Computed values

According to MACE-MPA-0 (machine-learned potential), Ga2NbMg (#123) has a lowest optical phonon at the zone centre (negative if imaginary) of 128.5 cm⁻¹.

According to r²SCAN+D4+SOC, LaGaSi (C2/m) has a volume of 22.1 Å³/atom.

At the DFT-r2SCAN level, ordered Mg0.25Zn0.75Te (#215) ((110) in-plane biaxial strain of +3%, no out-of-plane cell relaxation) shows a lowest optical phonon at the zone centre (negative if imaginary) of 59.23 cm⁻¹, a mean electronic relative permittivity of 7.115 and a long-wavelength refractive index (mean over directions) of 2.667.

According to PET-MAD-S 1.6+D3(BJ) (machine-learned potential), Be2PN3 (#36) has a bulk modulus of 232 GPa.

As measured, SO2 (Aea2) at ambient pressure has a volume of 18.45 Å³/atom (143 K, diffraction). According to rev-vdW-DF2, SO2 (#41) (P = 2 GPa) has a volume of 15.7 Å³/atom.

According to DFT-r2SCAN, Ag3SO4F (P-43m) (at 8 GPa) has a lowest optical phonon at the zone centre (negative if imaginary) of -44.45 cm⁻¹.

According to DFT-PBEsol, MgCaNa2As2 (#115) (remark: without LO-TO splitting) has a highest zone-center phonon frequency of 272 cm-1.

At the DFT-r2SCAN level, Y2GeSe (#166) shows a volume of 25.1 Å³/atom.

According to DFT-HSE06, Au2Nb (#191) (P = 12 GPa) (remark: without LO-TO splitting) has a highest zone-center phonon frequency of 191 cm-1.

According to DFT-r2SCAN, Ca2LuWO6 (C2/m) has a calculated band gap of 0.00 eV.

According to rev-vdW-DF2, Tl2ZnSiP4 (#121) has a calculated smallest direct gap of 0.301 eV.

At the TASK level, NiSiO3 (#148) shows a net magnetic moment of 0.40 μB/atom.

According to DFT-PBEsol, Al9Ti2Y (#164) has a formation energy of -0.38 eV/atom.

At the SevenNet-l3i5 (machine-learned potential) level, BiSO3F (#11) shows a bulk modulus of 47 GPa.

According to PBE0, ordered Sc0.5In0.25Ga0.25N (#6) (remark: without LO-TO splitting) has a highest zone-center phonon frequency of 662 cm-1.

At the DFT-PBEsol level, Ca8Pd3Au (P422) shows a bulk modulus of 40 GPa.

At the DFT-HSE06 level, In2BN2P (#44) shows a calculated smallest direct gap of 0.786 eV.

According to MACE-MPA-0 (machine-learned potential), MoNbHf4C6 (#12) has a shear modulus (Hill average) of 193.7 GPa, a Young's modulus (Hill average) of 479.5 GPa, a highest zone-centre vibration of the computed cell of 682.4 cm⁻¹, a Poisson's ratio (Hill average) of 0.238, a longitudinal speed of sound in a polycrystal of 7.063 km/s and a transverse speed of sound in a polycrystal of 4.144 km/s.

At the MS0 level, AgLaSr2F8 (#139) shows a volume of 16.3 Å³/atom.

At the DFT-PBEsol level, Zn5Zr (#65) shows an elastic Debye temperature of 359.1 K.

At the SevenNet-l3i5+D3(BJ) (machine-learned potential) level, HfTeS4 (C2/m) shows a volume of 22.3 Å³/atom.

At the DFT-HSE06 level, BiK2F6 (#164) (remark: doubtful: the average over energy may be far from the value at the Fermi level itself, and can even change the other way) shows a density of states within about 0.4 eV of the Fermi level of 0.270 states/eV per atom.

As measured, FeSb2 (Pnnm) has a smallest direct gap of 0.13 eV (marcasite, optical conductivity). According to DFT-HSE06, FeSb2 (#58) has a calculated smallest direct gap of 1.199 eV.

At the PET-MAD-S 1.6 (machine-learned potential) level, CdFeCs2C6N6 (#225) (P = 2 GPa) shows a volume of 18.6 Å³/atom.